Formula; Space group; Case; Method; Remark; Result; experiment
ZrS2; -; sheet; rev-vdW-DF2; doubtful: it includes the strain energy of another functional's geometry; E_f -1.63 eV per atom; -
GeSb₂Te₄; -; freestanding sheet, two monolayers stacked with a 180° twist, tellurium above tellurium; LDA; doubtful; work function φ 4.44 eV; -
Pt₂STe; -; freestanding sheet; LDA; doubtful; work function φ 4.82 eV; -
BrClNi; -; freestanding sheet, two monolayers stacked with a 180° twist, chlorine above chlorine; LDA; -; "highest spin moment of any atom 1.334 Bohr magnetons; interlayer binding energy of the bilayer 0.181 J m⁻²"; -
H₇Hf₂OZr₂; No. 6; 2/2 superlattice; SevenNet-l3i5 (machine-learned potential); -; "Hill shear modulus 26.04 GPa; Young's modulus E in the Hill approximation 74.42 GPa"; -
Ni2GeSi; Pmm2; -; r2SCAN; -; N(E) within ~0.4 eV of E_F 0.293 states/eV per atom; -
LaO₆Sc₂Y; No. 187; 2/2 superlattice; LDA; doubtful: it includes the strain energy of another functional's geometry; E_f -3.86 eV per atom; -
CrMoN₂; No. 194; -; PBEsol; -; "lattice parameter a 2.741 Å; lattice parameter c 10.85 Å; mass density 8.279 g/cc; mean nearest-neighbour distance 2.050 Å; Cr–neighbour distance averaged over the 6 closest atoms 2.014 Å"; -
AsGaInP; No. 25; 3/3 superlattice; PBE; -; "mass density 4.819 g/cc; mean nearest-neighbour distance 2.508 Å; lattice parameter a 4.124 Å; cell length b 4.133 Å; lattice parameter c 17.62 Å; Ga–neighbour distance averaged over the 4 closest atoms 2.471 Å"; -
Zn2SSe; P-4m2; -; SevenNet-l3i5 (machine-learned potential); -; E_f -0.76 eV per atom; -
B3 AlSb; -; -; PBE; -; E_f -0.17 eV per atom; formation enthalpy = -50.4 kJ/mol
Co2NiPdSi3Ge; Pm; 1 + 1 superlattice; MACE-MPA-0 (machine-learned potential); -; bulk modulus B 167 GPa; -
AgCoCu₂; No. 139; -; SevenNet-0 (machine-learned potential); "not the ground state; doubtful: it relaxed to a cell whose proportions differ from the given one's by over 8%"; volume per atom 13.4 Å^3/atom; -
Pb2MnSe2Te; P3m1; -; PBEsol; -; E_f -0.34 eV per atom; -
CdO₂Zn; No. 123; -; WC; doubtful; N(E) within ~0.4 eV of E_F 0.039 states/eV per atom; -
2H-AsGa; -; -; PBE; -; volume per atom 23.7 Å^3/atom; AsGa (F-43m): volume = 22.59 Å³/atom (diffraction)
FGeSiY₃; No. 115; 2/2 superlattice; PET-MAD-S 1.6 (machine-learned potential); -; single-crystal elastic constant C44 13.77 GPa; -
WSeTe; -; sheet, two layers, turned 180°, Te over Se; PW91; doubtful; conduction band minimum below the vacuum level 4.40 eV; -
zinc-blende GaP; No. 216; -; PBEsol+D3(BJ); -; orientationally averaged effective hole mass (harmonic average) 0.209 m_e; hole mass = 0.5 m_e (298 K)
InSSeTa; No. 25; 1/1 superlattice; PBEsol; -; E_f -0.79 eV per atom; -
Mg2PI; R3m; -; PBEsol; -; conduction-band effective mass 0.18 m_e; -
GeN₂OSi; No. 8; 2/2 superlattice; PET-MAD-S 1.6 (machine-learned potential); -; volume per atom 12.6 Å^3/atom; -
BrIn; No. 63; -; PBEsol; -; E_f -0.73 eV per atom; formation enthalpy = -175.3 kJ/mol (298.15 K)
PtSe₂; -; freestanding sheet, double layer, interlayer rotation 180°, Se over a subsurface Se site; r²SCAN+rVV10; doubtful; ionisation energy 5.39 eV; -
C₂NbTa; No. 150; -; PET-MAD-S 1.6 (machine-learned potential); -; "single-crystal elastic constant C44 154.2 GPa; max. Γ phonon freq. (computed cell) 779.9 cm⁻¹"; -
fcc Ag; -; -; PBE; -; volume per atom 17.8 Å^3/atom; volume = 16.87 Å³/atom (diffraction)
GeO₄Si; No. 51; 2/2 superlattice; PET-OMat-S (machine-learned potential); -; volume per atom 19.2 Å^3/atom; -
LiNaNbO₆Ta; No. 146; 1/1 superlattice; PBE; -; orientationally averaged effective hole mass (harmonic average) 2.817 m_e; -
Cs2Pb2Br3Cl3; R-3m; 1 + 1 superlattice; PBEsol; -; "mass density 4.511 g/cc; mean nearest-neighbour distance 3.095 Å; lattice parameter a 8.116 Å; lattice parameter c 19.87 Å; Cl–neighbour distance averaged over the 2 closest atoms 2.806 Å; Br–neighbour distance averaged over the 2 closest atoms 2.935 Å"; -
GeSSeSn; No. 6; 4/4 superlattice; rev-vdW-DF2; -; "Ge–neighbour distance averaged over the 3 closest atoms 2.553 Å; Sn–neighbour distance averaged over the 3 closest atoms 2.727 Å"; -
Ru4Zn2SnGe; P4/mmm; 1 + 1 superlattice; r2SCAN; -; N(E) within ~0.4 eV of E_F 0.875 states/eV per atom; -
AlAs₂Ga₂InSb₂; No. 6; 1/1 superlattice; PBEsol; -; "mass density 5.196 g/cc; mean nearest-neighbour distance 2.522 Å; lattice parameter a 7.334 Å; cell length b 4.242 Å; lattice parameter c 7.344 Å; conventional unit cell angle β 109.4 degrees"; -